{"compound": "InY2La", "space_group": "No. 119", "method": "r2SCAN+SOC", "calculated band gap [eV]": 0.00}
{"compound": "Zn2SnCdTe4", "space_group": "No. 82", "system": "(1 0 0)-oriented surface, 16.3 Å slab", "method": "DFT (r2SCAN)", "E_vac − E_VBM [eV]": 5.26}
{"compound": "IrLi2Na2O4", "space_group": "No. 12", "system": "(0 0 1)-oriented surface, 6.0 Å slab", "method": "DFT-LDA", "total magnetic moment per atom [μ_B/atom]": 0.05}
{"compound": "scandium monochloride", "space_group": "No. 166", "method": "rVV10", "mean atomic volume [Å³/atom]": 23.4}
{"compound": "Zn4Ag2Ba3", "space_group": "No. 12", "method": "PET-OMAD-S (machine-learned potential)", "bulk elastic modulus [GPa]": 34}
{"compound": "Cd6S2Se3Te", "space_group": "No. 156", "system": "neutral Cd vacancy (V_Cd) (site 6 of 6), 48-atom supercell", "method": "DFT (r2SCAN)", "calculated energy gap between occupied and unoccupied states [eV]": 0.000}
{"compound": "Mo2CSi", "space_group": "P-6m2", "system": "V substituting for Mo, 1 in 18", "method": "DFT (PBEsol)", "substitutional energy [eV]": -0.21}
{"compound": "HfNiGa", "space_group": "P-62m", "system": "(10-10) surface, 11.8 Å film", "method": "r2SCAN+SOC", "work function [eV]": 4.07}
{"compound": "Ni6Pt5Mn", "space_group": "No. 65", "system": "(0 1 0)-oriented surface, 16.8 Å slab", "method": "DFT (PBEsol)", "work function [eV]": 5.35}
{"compound": "Ga6VTi5", "space_group": "No. 71", "system": "(0 0 1)-oriented surface, 5.8 Å slab", "method": "BEEF-vdW", "calculated band gap [eV]": 0.00}
{"compound": "Ba4B2N4O", "space_group": "Cmce", "system": "Ge substituting for B, 1 in 8", "method": "optPBE-vdW", "remark": "doubtful: it includes the strain energy of another functional's geometry", "substitutional energy [eV]": 4.17}
{"compound": "CoMg3Ca4S8", "space_group": "No. 42", "method": "PBEsol+DMFT", "largest screened d-shell local moment in the paramagnetic phase [Bohr magnetons]": 2.790, "maximum equal-time d-shell moment [Bohr magnetons]": 2.835}
{"compound": "RuNi4Al5", "space_group": "P4/m", "method": "DFT (PBEsol)", "density of states N(E) averaged over approximately EF ± 0.2 eV [states/eV per atom]": 0.451, "shear modulus (VRH average) [GPa]": 85.78, "Young's modulus (Voigt–Reuss–Hill average) [GPa]": 222.2, "C11 [GPa]": 292.3, "C12 [GPa]": 105.4, "C13 [GPa]": 144.1}
{"compound": "Ni3Co2", "space_group": "No. 139", "method": "EAM (force field)", "C44 [GPa]": 115.0, "Poisson's ratio νH in the Hill approximation": 0.314, "polycrystalline P-wave velocity [km s⁻¹]": 5.635, "shear sound speed (polycrystalline) [km s⁻¹]": 2.933, "Debye temperature derived from elastic moduli [K]": 439.4}
{"compound": "wolframite-type NiMoO4", "space_group": "P2/c", "system": "Ta substituting for Ni, 1 in 4", "method": "r2SCAN+rVV10", "remark": "not the ground state", "max. atomic spin moment ms [Bohr magnetons]": 1.575}
{"compound": "ordered MoS1.5Se0.5", "space_group": "No. 26", "method": "GW (G0W0 from r2SCAN)", "calculated widest gap in the density of states around EF [eV]": 1.335, "calculated energy gap between occupied and unoccupied states [eV]": 1.335, "observed": "MoS1.5Se0.5 (alloy, P63/mmc): optical gap 1.79 eV (1 layer, photoluminescence)"}
{"compound": "GaCuNiLa", "space_group": "No. 160", "system": "(11-20)-oriented surface, 10.5 Å slab", "method": "r2SCAN+rVV10", "work function [eV]": 3.64}
{"compound": "cobalt(II) hexafluoroantimonate", "space_group": "No. 2", "method": "r2SCAN+rVV10", "unit cell dimension a [angstrom]": 4.943, "b-axis length [angstrom]": 5.355, "c [angstrom]": 8.512, "mass density [g/cc]": 4.605, "avg. NN distance rNN [angstrom]": 1.905, "average spacing between neighboring layers [angstrom]": 8.121}
{"compound": "Zr2Sr2Sb2OF2", "space_group": "No. 139", "method": "DFT (PBEsol)", "density of states N(E) averaged over approximately EF ± 0.2 eV [states/eV per atom]": 0.328, "shear modulus (VRH average) [GPa]": 30.03, "Young's modulus (Voigt–Reuss–Hill average) [GPa]": 78.65, "C11 [GPa]": 135.0, "C12 [GPa]": 93.50, "C13 [GPa]": 40.95}
{"compound": "BaSr2Fe2O6", "space_group": "I4/mmm", "system": "(101) surface, 7.6 Å film", "method": "HISS", "remark": "not the ground state; doubtful: this k-mesh is coarse for a metal", "E_vac − E_VBM [eV]": 5.17}
{"compound": "Cd3Pb4S5Te2", "space_group": "No. 1", "system": "neutral Pb vacancy (V_Pb) (site 1 of 4), 28-atom supercell", "method": "hybrid DFT (HSE06)", "calculated widest gap in the density of states around EF [eV]": 1.234, "calculated energy gap between occupied and unoccupied states [eV]": 0.000}
{"compound": "Ga2In2BAs5", "space_group": "No. 119", "system": "(1 0 0)-oriented surface, 4.0 Å slab", "method": "HISS", "E_vac − E_VBM [eV]": 5.32}
{"compound": "Al4FeY2Ge2", "space_group": "No. 139", "method": "DFT (r2SCAN)", "density of states N(E) averaged over approximately EF ± 0.4 eV [states/eV per atom]": 0.377}
{"compound": "ordered Ag3PTe3.5S0.5", "space_group": "No. 6", "method": "DFT (PBEsol)", "mixing enthalpy with respect to Pmn21 Ag3PS4 and Pmn21 Ag3PTe4 [meV per atom]": 8.726}